DFT results

(010)-oriented ZnMg3O4 surface (C2/m), 7.5 Å film; DFT (PBEsol); electron affinity: 3.26 eV
VMo2S4Se2 (Cm), atomically thin sheet, 1 layer; DFT (PBE); density of states within about 0.2 eV of the Fermi level: 0.488 states/eV per atom
SiO2 (Pna21), (100) surface, 10.3 Å film; DFT (PBEsol); electron affinity: 4.78 eV; vs measured: SiO2 (amorphous): electron affinity 0.9 eV (298 K)
Sc4AlN5 (Immm), (010) surface, 6.7 Å film; HSE03; calculated band gap: 1.34 eV
TiSi (titanium monosilicide) (Cmmm), (100) surface plane, 5.4 Å film; r2SCAN+rVV10; work function: 3.95 eV
TiZrHf2O8 (Pm), N_O (site 1 of 8), 1 in 16; DFT (PBE); net spin moment of the cell: 1 μB
(10-10)-oriented PtMg2Si surface (P63/mmc), 3.7 Å film; DFT-LDA; mean distance to the nearest neighbour: 2.374 Å; distance between the film's outermost nuclei: 2.724 Å; shortest distance between two atoms: 2.159 Å
Cd6ZnMgS3Se5 (Cm); PET-OMat-S (machine-learned potential); shear modulus (Hill average): 17.09 GPa; Young's modulus (Hill average): 45.92 GPa; highest zone-centre vibration of the computed cell: 330.0 cm⁻¹; energy of mixing from Mg2Cd6S3Se5 and Zn2Cd6S3Se5 in the Cm structure: -0.309 meV/atom; Poisson's ratio (Hill average): 0.344; longitudinal speed of sound in a polycrystal: 3.876 km/s
TaAl3, (100) film, about 8 Å thick, with Cu for the outermost Al; DFT (PBEsol); calculated band gap: 0.00 eV
AgCo (R-3m), Co_Ag^{×}, 32-atom cell, Co-rich; DFT (PBEsol); formation energy: 0.77 eV
(110)-oriented AlCo2Ta surface (P4/mmm), 3.9 Å film; PET-OMAD-S (machine-learned potential); surface energy: 2.21 J/m²
(11-20)-oriented SiGe surface (P3m1), 5.9 Å film, hydrogen-capped; HSE06 hybrid DFT; calculated band gap: 2.19 eV; vs measured: Si0.5Ge0.5 (alloy, amorphous): optical gap 1.45 eV (film, hydrogenated a-Si,Ge:H, about 50 at.% Ge, glow discharge, Tauc plot)
Ba3Sr3P4O16 (C2/m), F substituting for O (site 1 of 6), 1 in 16; DFT (PBE); calculated widest gap near the Fermi level: 2.847 eV; calculated gap between filled and empty levels: 0.000 eV
InAlS3 (R-3), neutral In vacancy, 30-atom cell; DFT-LDA; net spin moment of the cell: 2.901 μB; largest spin moment on one atom: 0.475 μB
(11-20)-oriented BeGePAs surface (R3m), 3.8 Å film; DFT (PBEsol); surface energy: 0.72 J/m²
HgCdSeTe (R3m); DFT (PBEsol); lattice constant a: 4.465 Å; lattice constant c: 21.83 Å; density: 6.870 g/cm³; mean distance to the nearest neighbour: 2.682 Å; mean distance from Se to its 4 nearest neighbours: 2.682 Å
GaIn2AlN4 (P-42m); r2SCAN+D3(BJ); shear modulus (Hill average): 81.01 GPa; Young's modulus (Hill average): 210.1 GPa; energy of mixing from AlIn3N4 and AlGa3N4 in the P-43m structure: 31.52 meV/atom; Poisson's ratio (Hill average): 0.297; Vickers hardness (empirical estimate): 12.23 GPa; longitudinal speed of sound in a polycrystal: 6.772 km/s
(11-20)-oriented YKS2 surface (R-3m), 8.1 Å film; r2SCAN meta-GGA; mean distance to the nearest neighbour: 2.761 Å; distance between the film's outermost nuclei: 6.413 Å; shortest distance between two atoms: 2.587 Å
(100)-oriented SnCu2Ag surface (P21/m), 10.0 Å film; DFT (PBE); density of states within about 0.2 eV of the Fermi level: 0.360 states/eV per atom
(001)-oriented rock-salt lead(II) selenide surface (Fm-3m), 15.2 Å film; RPBE; electron affinity: 3.53 eV; vs measured: PbSe (Fm-3m): electron affinity 4.2 eV
(001)-oriented AlAu surface (Pnma), 9.4 Å film; WC; work function: 4.18 eV
WS2 (tungsten disulphide) (P63/mmc), atomically thin sheet, 2 layers; DFT (PBE); electron affinity: 3.92 eV; vs measured: WS2 (R3m): electron affinity 3.62 eV (film, 1 layer, inverse photoemission with UPS)
AgP2BiSe6 (R-3), atomically thin sheet, 1 layer; PBE0@PBE (remark: doubtful: the k-mesh, or the interpolation on it, may be too coarse); calculated band gap: 3.23 eV; vs measured: bulk AgP2BiSe6 (R-3): band gap 1.4 eV (powder, 295 K, diffuse reflectance)
(11-20)-oriented MoTiN2 surface (P-6m2), 5.7 Å film; SevenNet-l3i5 (machine-learned potential); surface energy: 2.01 J/m²
tetragonal tungstic oxide (P4/ncc); WC; calculated widest gap near the Fermi level: 1.061 eV; calculated gap between filled and empty levels: 1.061 eV; vs measured: WO3 (monoclinic, P21/c): band gap 2.8 eV
Mg2Ge3O8, (100) surface slab, about 10 Å thick (on the ordered crystal's own axes); PBE+D3(BJ); ionization energy: 5.49 eV
VTiS2Se2 (P3m1); PBE+D2; density of states within about 0.4 eV of the Fermi level: 0.419 states/eV per atom; spin polarisation near the Fermi level: -6.80 %; largest spin moment on one atom: 0.753 μB
GaIn5As2P4 (Pm); DFT-LDA; density: 5.128 g/cm³; mean distance to the nearest neighbour: 2.481 Å; lattice constant a: 7.139 Å; lattice constant b: 4.117 Å; lattice constant c: 10.11 Å; β of the conventional cell: 90.06 °
cubic boron arsenide; DFT (PBE); volume: 14.0 Å³ per atom; vs measured: volume 13.63 Å³/atom (diffraction)
NiPtGeSi (Pmn21); PET-OMat-S (machine-learned potential); lowest optical phonon at the zone centre (negative if imaginary): 67.48 cm⁻¹
TiSiO4 (Cmmm), (010) surface, 9.5 Å film; DFT (PBE); surface energy: 1.07 J/m²
InAl4BN6 (Cm); DFT (PBEsol); formation energy: -1.04 eV per atom